First-principles data

Within hybrid DFT (HSE06), a sheet of PTeAsSe2 (+1.5% uniaxial strain in its plane, at right angles to a shortest lattice vector) (remark: doubtful: the k-points may have missed a band edge, or a crossing of bands) is found to have a calculated band gap of 0.40 eV.
tetragonal tungsten disilicide (-0.75% axial strain in the [100] direction) was studied in PET-OMAD-S (machine-learned potential), where its lowest optical phonon at the zone centre (negative if imaginary) equals 260.2 cm⁻¹.
Within HSE06@PBE, ordered GeS₀.₂₅Se₀.₅Te₀.₂₅ (space group Pm) is found to have a calculated smallest direct gap of 0.944 eV.
rocksalt cadmium telluride (-4.5% isotropic strain within the (001) plane) was studied in MACE-MPA-0 (machine-learned potential), where its volume equals 27.5 Å³ per atom. In the lab, unstrained CdTe (F-43m) shows a volume of 34.01 Å³/atom (diffraction).
AlTi₄CN₄ (space group R3m) was studied in DFT-PBE, where its density equals 4.971 g/cm³, its mean distance to the nearest neighbour equals 2.111 Å, its lattice constant a equals 3.003 Å, its lattice constant c equals 36.76 Å and its mean distance from the Al site to its 6 nearest neighbours equals 2.111 Å.
Sb₃Al₃P₅As (space group Pmm2) was studied in DFT (r2SCAN) (remark: doubtful: it includes the strain energy of another functional's geometry), where its energy of formation equals -0.03 eV per atom.
Within DFT-PBEsol, L10 PtCo is found to have a net moment of 1.14 μB per atom. Experimentally, it has a net moment of 1.2 μB/atom.
Within DFT (r2SCAN), FeRuAl₂O₆ (space group R3) is found to have a net moment of 0.41 μB per atom.
Cs2KInI6 (space group Fm-3m) (+2.4% biaxial strain in the (001) plane, other dimensions held) was studied in HSE06@PBE, where its calculated band gap equals 2.10 eV.
BaTiO3 (space group Amm2) (+2.4% biaxial strain in the (100) plane, other dimensions held) was studied in SevenNet-l3i5 (machine-learned potential) (remark: without LO-TO splitting), where its top optical phonon equals 589 cm⁻¹. Experiment gives unstrained BaTiO3 (Amm2) a highest zone-centre phonon of 532 cm⁻¹ (Raman scattering).
Within GW (G0W0@PBEsol), Ag2ClI (space group P4mm) is found to have a calculated smallest direct gap of 2.309 eV.
Mg₂RbAsSe (space group I4̄m2) (-0.5% isotropic strain within the (001) plane) was studied in PET-OMAD-S+D3(BJ) (machine-learned potential) (remark: without LO-TO splitting), where its top optical phonon equals 331 cm⁻¹.